Simulation summary

Compound & Space group & Case & Theory & Remark & Result & measured \\
\hline
Ba2BiInSe5 & Cmc21 & - & r2SCAN0 & - & unit cell dimension a 4.320 angstrom; unit-cell edge length b 19.252 angstrom; lattice constant c 13.325 angstrom & a = 4.328, b = 19.117, c = 13.181 Å (293 K, diffraction, on the paper's own axes) \\
orthorhombic cesium lead bromide & Pnma, no. 62 & - & PBE+D3 & - & formation enthalpy -1.32 eV per atom & - \\
alpha-ThSi2-type lanthanum disilicide & - & - & r2SCAN+rVV10 & - & formation enthalpy -0.73 eV per atom & formation enthalpy -44.4 kcal/mol (298 K) \\
Tl3TaS4 & I-43m & - & r2SCAN+D4 & - & average volume per atom 29.1 Å^3/atom & volume 28.20 Å³/atom (diffraction) \\
V6O13 & C2/m & - & PBE+D3 & - & polycrystalline shear modulus G 67.1 GPa; orientation-averaged Young's modulus 178 GPa; isotropic Poisson's ratio 0.328; elastic constant C$_{11}$ 285 GPa; elastic constant C$_{12}$ 164 GPa; elastic constant C$_{13}$ 95.1 GPa & - \\
hafnium indium carbide MAX phase & P6$_3$/mmc, no. 194 & - & vdW-DF2 & - & average volume per atom 18.8 Å^3/atom & - \\
rock-salt AgCl & Fm-3m & - & r2SCAN+D4 & - & elastic constant C$_{33}$ 76.4 GPa; elastic constant C$_{44}$ 5.1 GPa; elastic constant C$_{66}$ 5.1 GPa & C44 6.35 GPa (single crystal, 230 K) \\
ZnWO4 & P2/c & - & r2SCAN0 & - & calculated direct gap E$_g$^dir 5.64 eV & - \\
BaGa$_2$Si$_2$O$_8$ & C2/c, no. 15 & - & r2SCANh & - & calculated direct gap E$_g$^dir 5.77 eV & - \\
YVO4 & I41/amd & - & SCAN & without LO-TO splitting & ω$_{max}$(Γ) 923 cm^-1 & highest zone-centre phonon 891 cm⁻¹ (powder, FT-Raman) \\
L21 Cu$_2$NiSn & - & - & HSE & - & unit cell dimension a 6.035 angstrom & a = 5.984 Å (D0_3) \\
CaCuP$_2$O$_7$ & P2$_1$/c, no. 14 & - & HSE & - & electronic contribution to the dielectric constant 2.79 & - \\
V$_2$GeC & P6$_3$/mmc, no. 194 & - & r2SCAN+D4 & - & elastic constant C$_{33}$ 312 GPa; elastic constant C$_{44}$ 170 GPa; elastic constant C$_{66}$ 86.1 GPa & - \\
RbTiO(AsO4) & Pna21 & - & GGA-PBE & - & ε(0) 19.3 & - \\
α-zinc phosphide & - & - & B3LYP & - & calculated direct gap E$_g$^dir 1.53 eV & band gap 1.51 eV (300 K) \\
YbP & Fm-3m & - & vdW-DF3-opt2 & - & polycrystalline shear modulus G 42.2 GPa; orientation-averaged Young's modulus 106 GPa; isotropic Poisson's ratio 0.251; elastic constant C$_{11}$ 183 GPa; elastic constant C$_{12}$ 14.5 GPa; elastic constant C$_{13}$ 14.5 GPa & C11 270.3 GPa (NaCl structure, single crystal, Brillouin scattering), C12 150.4 GPa (NaCl structure, single crystal, Brillouin scattering) \\
Pb$_7$O$_4$(BO$_3$)Br$_3$ & C2/c, no. 15 & r2SCAN-optimized structure & B3LYP & it relaxed far from the starting structure & calculated direct gap E$_g$^dir 3.32 eV & - \\
ferroelectric lithium tantalate & - & - & rev-vdW-DF2 & - & formation enthalpy -2.86 eV per atom & formation enthalpy -1419.2 kJ/mol (hexagonal, 298 K) \\
copper & Fm-3m, no. 225 & - & MS2 & - & elastic constant C$_{33}$ 210 GPa; elastic constant C$_{44}$ 96.1 GPa; elastic constant C$_{66}$ 96.1 GPa & C44 75.4 GPa (single crystal, 298 K, adiabatic), C66 75.2 GPa (single crystal) \\
cubic perovskite rubidium manganese fluoride & - & - & GGA-PBE & in its own antiferromagnetic order & magnetization M 0.00 Bohr magnetons per atom & - \\
TiAl3-type VPt$_3$ & - & - & r²SCAN & - & average volume per atom 14.7 Å^3/atom & volume 14.36 Å³/atom (diffraction) \\
Ba$_2$GdInSe$_5$ & Cmc2$_1$, no. 36 & - & revPBE & - & Gd spin magnetic moment m$_s$ 6.89 μ_B & - \\
pyrite-type manganese disulfide & - & - & revTPSS & - & elastic constant C$_{33}$ 116 GPa; elastic constant C$_{44}$ 34.7 GPa; elastic constant C$_{66}$ 34.7 GPa & - \\
cerium tritelluride & Cmcm, no. 63 & - & GGA-PBEsol & in its own antiferromagnetic order & magnetization M 0.00 Bohr magnetons per atom & - \\